Calculated properties

| crystal | symmetry | case | functional | remark | top zone-centre optical mode [cm⁻¹] | measured |
|---|---|---|---|---|---|---|
| tetragonal BiSbOS2 | P4/nmm, #129 | - | r²SCAN+D3(BJ) | without LO-TO splitting | 499 | - |
| rhombohedral CsCu2BiCl6 | R-3, #148 | - | LDA | without LO-TO splitting | 291 | - |
| trigonal LiRhS2 | P-3m1, #164 | - | r2SCAN | without LO-TO splitting | 324 | - |
| Sr2Au3Ge | R-3m | -1.5% biaxial strain in the (0001) plane | HISS | without LO-TO splitting | 154 | - |
| tetragonal HfZr3Hg2 | P4mm, #99 | lattice fixed to that of HfZr3Pt2 | PBEsol | without LO-TO splitting | 234 | - |
| fluorite-type PtSn2 | - | - | MACE-MPA-0 (machine-learned potential) | without LO-TO splitting | 124 | - |
| MnP-type NiSi | Pnma | - | r2SCAN | without LO-TO splitting | 414 | NiSi (Pnma): highest zone-centre phonon 398 cm⁻¹ (film, Raman scattering at room temperature) |
| trigonal Sr2CN2F2 | P-3m1, #164 | +1% axial strain in the [1-100] direction | r2SCAN | without LO-TO splitting | 2118 | - |
| monoclinic CdZn2SeTe2 | P2, #3 | +2.4% axial strain in the [010] direction | r2SCAN | without LO-TO splitting | 195 | - |
| rhombohedral La2NiAg | R3m, #160 | - | PBEsol | without LO-TO splitting | 145 | - |
| scheelite-type HfGeO4 | - | - | r2SCAN | without LO-TO splitting | 800 | - |
| CrB-type TaB | - | +0.75% axial strain in the [001] direction | HSE06 | without LO-TO splitting | 595 | - |